First-principles data

HSEsol predicts that Sr2TiPbO6 in Amm2 (at 12 GPa) has a calculated smallest direct gap of 3.383 eV.
PBE+D3(BJ) gives ZnSnO2 in P4/nmm a hole mass (harmonic mean over directions) of 0.654 m_e.
DFT-PBE predicts that Cu3Au-type Cu3Pd (lattice fixed to that of AuCu3) (remark: doubtful) has a mean Fermi velocity of 6.234 10⁵ m/s.
PBE+U gives Cu2GdGe4La in No. 71 a volume of 20 Å³/atom.
optB88-vdW predicts that CHfNTi in No. 123 (remark: without LO-TO splitting) has a top optical phonon of 593 cm-1.
DFT (LDA) predicts that AgBr6Cs2Sb double perovskite has a volume of 33 Å³/atom.
DFT-PBEsol gives CIn2S in No. 156 (ε_biax = -1% in the (0001) plane) (remark: without LO-TO splitting) a top optical phonon of 533 cm-1.
r2SCAN+D3(BJ) gives Bi6Se2Te7 in No. 12 a mean distance from the Bi site to its 6 nearest neighbours of 3.123 Å.
PET-OMAD-S (machine-learned potential) gives Cs2Ge2Cl3Br3 in P-4m2 a volume of 31 Å³/atom.
DFT-PBEsol gives VNbO4 in Cmmm (+1% biaxial strain in the (001) plane) a volume of 11 Å³/atom.
DFT-PBE predicts that pilsenite (Bi4Te3) in No. 166 (ε_biax = -1.5% in the (0001) plane) has a lattice constant a of 4.441 Å, a lattice constant c of 43.74 Å, a density of 8.124 g/cm³, a mean distance to the nearest neighbour of 3.115 Å, a shortest distance from Te to its first shell of neighbours of 3.096 Å and a longest distance from Te to its first shell of neighbours of 3.279 Å. Experiment gives unstrained Bi4Te3 (laitakarite type, R-3m) a = 4.43, c = 41.87 Å. Experiment gives unstrained Bi4Te3 (pilsenite, R-3m) a density of 8.45 g/cm³.
DFT-PBEsol gives trirutile MgO6Ta2 a calculated smallest direct gap of 2.933 eV. When MgO6Ta2 (P42/mnm) is measured, the band gap is 4.28 eV (absorption edge in optical transmission).
DFT (r2SCAN) gives Ba2Co3F14Sr2 in No. 189 a largest spin moment on one atom of 2.730 μB.
DFT (r2SCAN) predicts that rock-salt CdTe (remark: without LO-TO splitting) has a top optical phonon of 71 cm-1. As measured, CdTe (F-43m) has a highest zone-centre phonon of 141 cm⁻¹ (Raman scattering).
DFT-PBEsol predicts that Fe4N in No. 221 has a lattice constant a of 3.700 Å, a density of 7.784 g/cm³ and a mean distance to the nearest neighbour of 2.003 Å. Experiment gives it a = 3.78 Å (γ', N-poor limit, 5.29 mass% N) and a density of 7.212 g/cm³ (E2_1 cubic).
r2SCAN+rVV10 predicts that CrN in No. 139 (lattice fixed to that of MoN) (remark: doubtful) has a density of states within about 0.2 eV of the Fermi level of 0.742 states/eV per atom and a mean Fermi velocity of 3.504 10⁵ m/s.
PBE+D3(BJ) predicts that Hg2Si2Sr in No. 139 has a density of states within about 0.2 eV of the Fermi level of 0.203 states/eV per atom.
DFT-PBEsol gives GeSiO4 in P21212 (remark: doubtful) a hole mass (harmonic mean over directions) of 1.003 m_e.
rigid-ion Morse (force field) predicts that Cu2MgO4Si in No. 164 (under 9 GPa pressure) has a volume of 10 Å³/atom.
DFT-PBEsol gives N2TaV in No. 156 a density of states within about 0.4 eV of the Fermi level of 0.548 states/eV per atom.
DFT-PBEsol predicts that CGe2Si2Zr in No. 156 has a density of states within about 0.2 eV of the Fermi level of 0.450 states/eV per atom.
DFT (r2SCAN) gives CdFe4MnO8 in No. 216 a net moment of 1.1 μB/atom.
DFT-PBEsol gives a sheet of Bi2Se3 (remark: doubtful: two programs disagree under PBEsol) a hole mass (harmonic mean over directions) of 0.775 m_e.
PBE+U gives LiCoGe2O6 in C2/c an energy of formation of -1.9 eV/atom.